- Pd5Cu2In (I4/mmm): r²SCAN shear modulus 46.1 GPa, Young's modulus 126 GPa, Poisson ratio 0.37, density 10.9 g/cm³, hydrostatic bulk modulus 164 GPa, universal anisotropy index 4.3
- Mg3Au3Ga2 (C2/m): r²SCAN shear modulus 20.3 GPa, Young's modulus 56.3 GPa, Poisson ratio 0.38, density 9.45 g/cm³, hydrostatic bulk modulus 81.1 GPa, universal anisotropy index 1.8
- half-Heusler LaPtBi: r²SCAN+rVV10 shear modulus 36.8 GPa, Young's modulus 97.1 GPa, Poisson ratio 0.32, density 11 g/cm³, hydrostatic bulk modulus 89.2 GPa, universal anisotropy index 0.34
- Ba2Mg2P3 (#12): r²SCAN+rVV10 shear modulus 34.6 GPa, Young's modulus 84.7 GPa, Poisson ratio 0.22, density 3.74 g/cm³, hydrostatic bulk modulus 51.0 GPa, universal anisotropy index 0.12
- Ni3Se8 (#148): r²SCAN shear modulus 40.5 GPa, Young's modulus 99.9 GPa, Poisson ratio 0.23, density 6.30 g/cm³, hydrostatic bulk modulus 62.4 GPa, universal anisotropy index 0.04
- Ti2SbS6 (#12): r²SCAN+rVV10 shear modulus 21.1 GPa, Young's modulus 53.3 GPa, Poisson ratio 0.26, density 3.57 g/cm³, hydrostatic bulk modulus 28.5 GPa, universal anisotropy index 9.2
- monoclinic BiCrO3: r²SCAN+U shear modulus 83.3 GPa, Young's modulus 208 GPa, Poisson ratio 0.25, density 8.62 g/cm³, hydrostatic bulk modulus 138 GPa, universal anisotropy index 0.12 [experiment: density = 8.715 g/cm³ (perovskite, from unit-cell volume)]
- Mg2HfSnN4 (#10): r²SCAN shear modulus 130 GPa, Young's modulus 316 GPa, Poisson ratio 0.22, density 7.42 g/cm³, hydrostatic bulk modulus 184 GPa, universal anisotropy index 0.67
- Rh2In2Sn (P-3m1): r²SCAN shear modulus 55.5 GPa, Young's modulus 146 GPa, Poisson ratio 0.32, density 9.62 g/cm³, hydrostatic bulk modulus 135 GPa, universal anisotropy index 0.04
- V2PdC (#166): r²SCAN shear modulus 102 GPa, Young's modulus 266 GPa, Poisson ratio 0.30, density 7.78 g/cm³, hydrostatic bulk modulus 219 GPa, universal anisotropy index 1.0
- K2TlPaSe4 (#10): r²SCAN+rVV10 shear modulus 17.7 GPa, Young's modulus 44.4 GPa, Poisson ratio 0.26, density 5.50 g/cm³, hydrostatic bulk modulus 29.9 GPa, universal anisotropy index 0.59
- Ni5PdP2 (#71): r²SCAN shear modulus 63.5 GPa, Young's modulus 172 GPa, Poisson ratio 0.35, density 8.23 g/cm³, hydrostatic bulk modulus 191 GPa, universal anisotropy index 1.1
- TiRh4Zn2Sn (#123): r²SCAN shear modulus 63.2 GPa, Young's modulus 172 GPa, Poisson ratio 0.36, density 10.2 g/cm³, hydrostatic bulk modulus 202 GPa, universal anisotropy index 3.1
- NaLiS (P4/nmm): r²SCAN shear modulus 26.3 GPa, Young's modulus 64.2 GPa, Poisson ratio 0.22, density 1.97 g/cm³, hydrostatic bulk modulus 38.1 GPa, universal anisotropy index 0.22
- K6OSe2 (#164): r²SCAN+rVV10 shear modulus 13.9 GPa, Young's modulus 34.7 GPa, Poisson ratio 0.24, density 2.71 g/cm³, hydrostatic bulk modulus 22.4 GPa, universal anisotropy index 0.13
- Ti3MoNi (#63): r²SCAN shear modulus 71.7 GPa, Young's modulus 187 GPa, Poisson ratio 0.30, density 6.66 g/cm³, hydrostatic bulk modulus 159 GPa, universal anisotropy index 0.14
- YScSb2 (R-3m): r²SCAN+rVV10 shear modulus 41.0 GPa, Young's modulus 103 GPa, Poisson ratio 0.25, density 5.74 g/cm³, hydrostatic bulk modulus 68.8 GPa, universal anisotropy index 1.1
- CaSn4Se5 (#71): r²SCAN+rVV10 shear modulus 30.9 GPa, Young's modulus 77.6 GPa, Poisson ratio 0.26, density 5.63 g/cm³, hydrostatic bulk modulus 53.1 GPa, universal anisotropy index 2.1
- Y3PtGa3Ge2 (#189): r²SCAN shear modulus 36.0 GPa, Young's modulus 95.3 GPa, Poisson ratio 0.32, density 7.59 g/cm³, hydrostatic bulk modulus 89.6 GPa, universal anisotropy index 3.4
- MgTa5C6 (#12): r²SCAN shear modulus 223 GPa, Young's modulus 536 GPa, Poisson ratio 0.20, density 12.5 g/cm³, hydrostatic bulk modulus 300 GPa, universal anisotropy index 0.08
- CsTmZnTe3 (Cmcm): r²SCAN+rVV10 shear modulus 15.7 GPa, Young's modulus 38.6 GPa, Poisson ratio 0.23, density 5.95 g/cm³, hydrostatic bulk modulus 22.4 GPa, universal anisotropy index 1.0 [experiment: density = 5.955 g/cm³ (orthorhombic, 153 K, calculated from X-ray cell)]
- CaAg2SiS4 (#23): r²SCAN shear modulus 14.2 GPa, Young's modulus 38.8 GPa, Poisson ratio 0.37, density 4.03 g/cm³, hydrostatic bulk modulus 44.9 GPa, universal anisotropy index 0.81
- C14H8Li2O4 (P21/c): r²SCAN+rVV10 shear modulus 11.4 GPa, Young's modulus 30.7 GPa, Poisson ratio 0.35, density 1.62 g/cm³, hydrostatic bulk modulus 18.0 GPa, universal anisotropy index 12
- MgScAlO4 (#74): r²SCAN shear modulus 107 GPa, Young's modulus 270 GPa, Poisson ratio 0.26, density 3.62 g/cm³, hydrostatic bulk modulus 187 GPa, universal anisotropy index 0.13 [experiment: MgScAlO4 (rhombohedral YbFe2O4-type layered, R-3m): bulk modulus = 143 GPa (300 K, high-pressure synchrotron powder XRD)]